{"compound": "BC8 Si", "system": "(001)-plane biaxial strain: -1.6%", "observed": "unstrained Si (Ia-3): volume = 18.26 Å³/atom (diffraction)", "method": "SCAN", "cell volume per atom [Å^3/atom]": 17.7}
{"compound": "NaAlO2", "space_group": "P63/mmc, #194", "system": "in the AgAlO2 lattice", "method": "PBE0", "computed electronic band gap [eV]": 3.99}
{"compound": "WMoPt4", "space_group": "P4/mmm, #123", "system": "+0.8% axial strain in the [001] direction", "method": "DFT (LDA)", "cell volume per atom [Å^3/atom]": 14.8}
{"compound": "CaMgZnAl", "space_group": "F-43m, #216", "method": "DFT (LDA)", "remark": "without LO-TO splitting", "highest Γ-point phonon frequency [cm-1]": 266}
{"compound": "ScIrCo4", "space_group": "F-43m, #216", "method": "SevenNet-l3i5 (machine-learned potential)", "cell volume per atom [Å^3/atom]": 13.0}
{"compound": "Rb4RuO4", "space_group": "C2/m", "system": "+1.12% shear strain between [100] and [010]", "method": "DFT-r2SCAN", "net spin moment [μB per atom]": 0.22}
{"compound": "HfNiGa", "space_group": "I4mm, #107", "method": "MACE-MPA-0 (machine-learned potential)", "formation enthalpy [eV per atom]": -0.43}
{"compound": "SnGe7Si4", "space_group": "P1, #1", "method": "DFT-HSE06", "formation enthalpy [eV per atom]": 0.04}
{"compound": "CaNi3Al2", "space_group": "P6/mmm, #191", "method": "PET-OMat-S (machine-learned potential)", "VRH shear modulus G [GPa]": 62.99, "Young's modulus (Voigt–Reuss–Hill average) [GPa]": 157.7, "C11 [GPa]": 171.1, "C12 [GPa]": 53.54, "C13 [GPa]": 72.39, "C33 [GPa]": 227.7}
{"compound": "PdZn3N", "space_group": "Pm-3m", "method": "DFT-HSE06", "cell volume per atom [Å^3/atom]": 13.6}
{"compound": "WPd2", "space_group": "Immm, #71", "system": "(001) biaxial strain, ε∥ = +3%, ε⊥ = 0", "method": "DFT-HSE06", "remark": "without LO-TO splitting", "highest Γ-point phonon frequency [cm-1]": 213}
{"compound": "Sn2PbSi5", "space_group": "P-42m, #111", "system": "-2.25% [001] uniaxial strain, lateral dimensions fixed", "method": "DFT-HSE06", "computed electronic band gap [eV]": 0.36}
{"compound": "2H-GaP", "system": "(11-20)-plane biaxial strain: -1.5%", "observed": "unstrained GaP (F-43m): hole mobility = 150 cm²/(V s) (298 K); unstrained GaP (zincblende, F-43m): electron mobility = 200 cm²/(V s) (300 K)", "method": "PBEsol on HSE06 bands+SOC", "electron mobility averaged over all directions at 300 K [cm² V⁻¹ s⁻¹]": 293.7, "electron mobility μn (avg. in strained plane, T = 300 K) [cm² V⁻¹ s⁻¹]": 106.8, "electron mobility μe normal to the strain plane at 300 K [cm² V⁻¹ s⁻¹]": 667.5, "hole mobility at 300 K averaged over x, y and z [cm² V⁻¹ s⁻¹]": 422.4, "mean in-plane hole mobility at 300 K (plane of strain) [cm² V⁻¹ s⁻¹]": 521.7, "hole mobility μh normal to the plane of strain at 300 K [cm² V⁻¹ s⁻¹]": 223.9}
{"compound": "HfV2S2Se4", "space_group": "P3m1, #156", "method": "HISS", "computed electronic band gap [eV]": 0.00}
{"compound": "BaPb2F6", "space_group": "Immm", "method": "SevenNet-0 (machine-learned potential)", "cell volume per atom [Å^3/atom]": 18.8}
{"compound": "HfZr2SnO8", "space_group": "P-42m, #111", "method": "DFT-HSE06", "electron effective mass m* [m0]": 1.04}